Q: What does r²SCAN+rVV10 give for AuK3S2 (Ibam, orthorhombic)?
A: The volume per atom is 30.6 Å³ per atom.

Task: estimate the r²SCAN+rVV10 result for cesium tetrabromopalladate(II) (P4_2/mnm, tetragonal).
Answer: volume per atom 40.0 Å³ per atom

Task: estimate the DFT (PBE) result for K3O3N (I4cm, tetragonal).
Answer: volume per atom 20.2 Å³ per atom
In experiments on it, the volume is 19.74 Å³/atom (diffraction).

Q: What does r2SCAN meta-GGA give for AlFe3Zr2 (R-3m, rhombohedral)?
A: The volume per atom is 15.3 Å³ per atom.

Task: estimate the r²SCANh result for AlZn2PN4 (I-42m, tetragonal).
Answer: volume per atom 10.3 Å³ per atom

Q: What does r2SCAN meta-GGA give for tetragonal dimolybdenum boride (I4/mcm, tetragonal)?
A: The volume per atom is 12.1 Å³ per atom.
As measured, it has a volume of 12.15 Å³/atom (diffraction).

Q: What does HSE06 hybrid DFT give for indium oxyfluoride (Fddd, orthorhombic)?
A: The volume per atom is 12.6 Å³ per atom.
Measurements on it find a volume of 12.48 Å³/atom (diffraction).

Task: estimate the r2SCAN meta-GGA result for AlMoB4 (P6/mmm, hexagonal).
Answer: volume per atom 8.6 Å³ per atom